First-principles data

compound & space group & system & theory & result & lab value \\
\hline
monoclinic Bi$_4$Sb$_2$STe$_8$ & C2/m & - & r2SCAN+rVV10 & formation energy per atom -0.24 eV atom⁻¹ & - \\
trigonal GaAlAs$_2$(11$\bar{2}$0) & P3m1 & film 8.0 angstroms in thickness & DFT (r2SCAN) & surface energy σ 0.70 J/m^2 & - \\
TiSnGeSiO8 & P1 & - & DFT-PBEsol & static relative permittivity 5.5 & - \\
monoclinic MoSeS & C2/m & 2D sheet, 1 monolayer & HSE06@PBE & electron affinity χ 3.58 eV & - \\
rhombohedral K$_2$Mg$_3$Ga$_3$ & R3m & neutral antisite magnesium on the gallium sublattice (next to 4 Ga and 4 K), 32-atom host supercell & DFT (r2SCAN) & electronic DOS in a window of about ±0.4 eV centered on the Fermi energy 0.262 states/eV per atom & - \\
orthorhombic Hf & Cmcm & - & DFT-PBEsol & atomic volume 21.5 A^3/atom & Hf (P63/mmc): volume = 22.38 Å³/atom (diffraction) \\
cubic SrF$_2$(311) & Fm$\bar{3}$m & film 8.8 angstroms in thickness & DFT-PBEsol & surface energy σ 1.07 J/m^2 & SrF2 (fluorite, Fm-3m): surface energy = 0.42 J/m² (controlled cleavage) \\
trigonal GaAl$_2$AsSb$_2$ & P3m1 & - & DFT-PBE & calculated band gap 0.16 eV & - \\
Ge3Si2C & Imm2 & - & DFT (LDA) & electronic DOS in a window of about ±0.4 eV centered on the Fermi energy 0.071 states/eV per atom & - \\
Rb2Bi3 & Fmmm & neutral Rb vacancy (8-fold site), 30-atom cell, Bi-rich & DFT-PBE & E$_f$ 0.73 eV & - \\
B1 InN(001) & - & film 9.4 angstroms in thickness & PW91 & electronic DOS in a window of about ±0.2 eV centered on the Fermi energy 0.086 states/eV per atom & - \\
Zr$_2$CS MAX phase & - & nitrogen substituting for carbon, 1/8 substitution & DFT-PBEsol & electronic DOS in a window of about ±0.4 eV centered on the Fermi energy 0.267 states/eV per atom & - \\